First-principles data

RbNaTl2V2O7 [P3] by r2SCAN meta-GGA → cell volume per atom 17 Å^3/atom
monoclinic Ni9MnO10 [C2/m] by r2SCAN+U → cell volume per atom 9 Å^3/atom
Hg2Sb2O7 pyrochlore by r2SCAN meta-GGA → cell volume per atom 13 Å^3/atom
triclinic Sr12PbBi5PtSc5O36 [P1] by r2SCANh → cell volume per atom 14 Å^3/atom
cubic Y8Ir3Pd21 [Fm-3m] by r2SCAN meta-GGA → cell volume per atom 17 Å^3/atom
tetragonal LiCuO [I4/mmm] by r2SCAN meta-GGA → cell volume per atom 11 Å^3/atom; vs expt.: volume = 11.50 Å³/atom (diffraction)
BaAl2C2 [P21/m] by r2SCAN meta-GGA → cell volume per atom 16 Å^3/atom
tetragonal VFeCo2 [P4/mmm] by r2SCAN meta-GGA → cell volume per atom 11 Å^3/atom
hexagonal Pb2Sc5Hf2N6 [P6_3/mmc] by r2SCAN meta-GGA → cell volume per atom 15 Å^3/atom
triclinic CuCrO4 [P-1] by r2SCAN+U+rVV10 → cell volume per atom 13 Å^3/atom
rhombohedral MnFe3N4 [R3m] by r2SCAN meta-GGA → cell volume per atom 11 Å^3/atom
NiAs-type BeTe [P6_3/mmc] by r2SCAN+rVV10 → cell volume per atom 19 Å^3/atom
orthorhombic MgTiN2 [Pmc2_1] by r2SCAN meta-GGA → cell volume per atom 11 Å^3/atom
triclinic (H3O)Ti2O3(HF)F3·2H2O [P-1] by r2SCAN+rVV10 → cell volume per atom 9 Å^3/atom
monoclinic Na3Zn2SbO6 [C2/m] by r2SCAN meta-GGA → cell volume per atom 11 Å^3/atom
tetragonal CaY4Cu4Zn [P4/m] by r2SCAN meta-GGA → cell volume per atom 21 Å^3/atom
monoclinic InGa3O6 [Cm] by HSE06 hybrid DFT → cell volume per atom 12 Å^3/atom
TaNb38O40 [P1] by r2SCAN meta-GGA → cell volume per atom 12 Å^3/atom
hexagonal ErNiIn [P-62m] by r2SCAN meta-GGA → cell volume per atom 19 Å^3/atom
monoclinic Li3ScHfO5 [Cm] by r2SCAN meta-GGA → cell volume per atom 10 Å^3/atom
GeSi3As [P-3m1] by r2SCAN+D4 → cell volume per atom 21 Å^3/atom
PbLa7Cu16O32 [P1] by r2SCAN+U → cell volume per atom 12 Å^3/atom
orthorhombic BaMgH3Cl [Pnma] by r2SCAN meta-GGA → cell volume per atom 17 Å^3/atom
rhombohedral Ag3InSb2S6 [R3] by r2SCAN+rVV10 → cell volume per atom 25 Å^3/atom